DFT results

Within r²SCAN+D3(BJ)-ATM, Y2S3 (Pnma) is found to have a formation enthalpy of -2.51 eV atom⁻¹. When Y2S3 (P21/m) is measured, the formation enthalpy is -1180 kJ/mol, or -2.446 eV/atom (298 K).
Within PBEsol+SOC, rhombohedral Mn2AuN (No. 166) is found to have a N(E) within ~0.2 eV of EF of 0.539 states/eV per atom, a largest on-site spin moment of 2.240 Bohr magnetons and a maximum magnitude of the site-projected orbital moment of 0.040 Bohr magnetons.
Within hybrid DFT (HSE06), a Pb dopant on a Cd site (Pb_Cd) in tetragonal cadmium silicon diphosphide (CdSiP2) (No. 122) (1 out of 10) is found to have a computed maximum bandgap in the neighbourhood of the Fermi energy of 0.815 eV and a computed occupied-unoccupied gap of 0.796 eV. When undoped CdSiP2 (I-42d) is measured, the band gap is 2.2 eV.
Within DFT (r2SCAN), the (010) orthorhombic AISe surface (17.1 Å thick) is found to have an electron affinity χ of 4.75 eV.
Within BEEF-vdW, the (110) monoclinic Cr2Ta2C3 surface (No. 12) (8.6 Å thick) (remark: doubtful: it includes the strain energy of another functional's geometry) is found to have a surface energy σ of 3.20 J/m2.
The (110) surface of CoPt2 (I4/mmm) (5.7 Å film) was studied in DFT (PBEsol), where its computed VBM–CBM gap equals 0.00 eV.
Within rVV10, a P dopant on a Se site (P_Se) (site 1 of 4) in triclinic HfSn3Se8 (No. 2) (1 out of 16) is found to have an energy of substitution of 1.72 eV.
Within r²SCAN+SOC, the (10-10) hexagonal Sc6PtSe2 surface (No. 189) (19.4 Å thick) is found to have a N(E) within ~0.2 eV of EF of 1.017 states/eV per atom.
the (010) orthorhombic Sr2CaGa2Ge2 surface (No. 71) (9.2 Å thick) was studied in DFT (PBEsol), where its N(E) within ~0.2 eV of EF equals 0.559 states/eV per atom.
A neutral C interstitial (C_i) in trigonal HfTi3Al2C2 (No. 156) (32-site supercell, all Δμ = 0 relative to the elemental phases) was studied in DFT (r2SCAN), where its defect formation energy equals 0.99 eV.
Within SOGGA, Fe2Pt2PdMn3 (C2/m) is found to have a magnetic moment of 1.99 Bohr magnetons per atom.
Within DFT (PBEsol), a neutral O vacancy (V_O) in rhombohedral Ba2CdTeO6 (No. 148) (30-atom host supercell) is found to have a computed maximum bandgap in the neighbourhood of the Fermi energy of 0.453 eV and a computed occupied-unoccupied gap of 0.453 eV. Measurements on undoped Ba2CdTeO6 (I4/m) find a band gap of 3.3 eV (powder, diffuse reflectance).
Within hybrid DFT (HSE06), tetragonal Mn4Al3GaGe4 (No. 107) is found to have a N(E) within ~0.4 eV of EF of 0.279 states/eV per atom, a spin polarisation near the Fermi level of -13.82 % and a largest on-site spin moment of 3.916 Bohr magnetons.
orthorhombic TiSi4C5 (No. 44) was studied in GW (G₀W₀@r²SCAN), where its computed maximum bandgap in the neighbourhood of the Fermi energy equals 1.913 eV and its computed occupied-unoccupied gap equals 1.913 eV.
Within PET-OMat-S (machine-learned potential), a neutral As vacancy (V_As) in orthorhombic SrCaMgPAs (No. 36) (60-site supercell, all Δμ = 0 relative to the elemental phases) is found to have a defect formation energy of 3.28 eV.
Within r²SCAN+SOC, the (10-10) surface of IrAl2 (P-62m) (6.1 Å film) is found to have a computed VBM–CBM gap of 0.00 eV.
A Ta dopant on a Sn site (Ta_Sn) in fluorite-type PtSn2 (1 out of 16) was studied in optB88-vdW, where its N(E) within ~0.4 eV of EF equals 0.428 states/eV per atom.
Within DFT (r2SCAN), Ni substituting for Mn in V3MnGa2C2 (P3m1) (1 in 4) is found to have a N(E) within ~0.4 eV of EF of 0.427 states/eV per atom, a spin polarisation near the Fermi level of -12.04 %, a total spin moment ms of the cell of 7.743 Bohr magnetons and a largest on-site spin moment of 2.621 Bohr magnetons.
the (11-20) rhombohedral TiNbMo4Ru2 surface (No. 166) (8.8 Å thick) was studied in DFT (PBEsol), where its surface energy σ equals 2.64 J/m2.
Within PET-OMat-S (machine-learned potential), tetragonal CoRu3Cu2Al6 (No. 107) is found to have a VRH shear modulus G of 90.04 GPa, a polycrystalline Young's modulus (Hill) of 227.8 GPa, an ω_max(Γ) of the simulation cell of 388.9 cm⁻¹, a formation energy referenced to the P4/mmm phases of Ru2CuAl3 and Co2CuAl3 of 5.525 meV per atom, a Poisson's ratio (Voigt–Reuss–Hill average) of 0.265 and a longitudinal sound velocity vl (polycrystalline) of 6.416 km/s.
A neutral Se vacancy in YInSe3 (R-3) (30-atom cell, from the pure elements) was studied in MACE-MPA-0 (machine-learned potential), where its defect formation energy equals 1.98 eV.
Within DFT (PBEsol), the (100) surface of Co2N (Pnnm) (4.2 Å film) is found to have a workfunction of 4.71 eV.
Within MACE-MPA-0 (machine-learned potential), the (110) tetragonal Sc4FeZn3 surface (No. 123) (4.5 Å thick) is found to have a surface energy σ of 1.19 J/m2.
Within hybrid DFT (HSE06), a F dopant on an O site (F_O) in rhombohedral GaAlO2 (No. 166) (1 out of 14) (remark: doubtful: it includes the strain energy of another functional's geometry) is found to have an energy of substitution of -0.01 eV.
A sheet of CrSiTe3 (R-3) (2 layers) was studied in hybrid DFT (HSE06), where its largest on-site spin moment equals 3.429 Bohr magnetons.
Within DFT (r2SCAN), tetragonal WCr3 (No. 123) (remark: doubtful) is found to have a N(E) within ~0.4 eV of EF of 0.269 states/eV per atom, a spin polarisation near the Fermi level of -19.99 % and a largest on-site spin moment of 2.537 Bohr magnetons.
the (101) tetragonal PtPd2Al surface (No. 140) (8.9 Å thick) was studied in DFT-LDA, where its N(E) within ~0.2 eV of EF equals 0.608 states/eV per atom.
A N dopant on an O site (N_O) (2-fold site) in orthorhombic indium titanate (In2TiO5) (No. 63) (1 out of 30) was studied in hybrid DFT (HSE06), where its computed occupied-unoccupied gap equals 2.042 eV, its total spin moment ms of the cell equals 1 Bohr magnetons and its largest on-site spin moment equals 0.681 Bohr magnetons.
The (10-10) surface of Hf6Si2P (P-62m) (12.4 Å film) was studied in DFT (r2SCAN), where its surface energy σ equals 2.31 J/m2.
Within hybrid DFT (HSE06), monoclinic Li2Al2SeTe3 (No. 5) is found to have an atomic volume of 28.1 A^3/atom.
Within hybrid DFT (HSE06), a neutral Re vacancy (V_Re) in cubic Rb2ReCl6 (No. 225) (36-atom host supercell) (remark: not the ground state) is found to have a computed maximum bandgap in the neighbourhood of the Fermi energy of 0.959 eV, a computed occupied-unoccupied gap of 0.000 eV, a total spin moment ms of the cell of 5 Bohr magnetons and a largest on-site spin moment of 1.557 Bohr magnetons.
Within DFT (PBEsol), RbAgO2 (C2/c) is found to have a formation enthalpy of -0.71 eV atom⁻¹.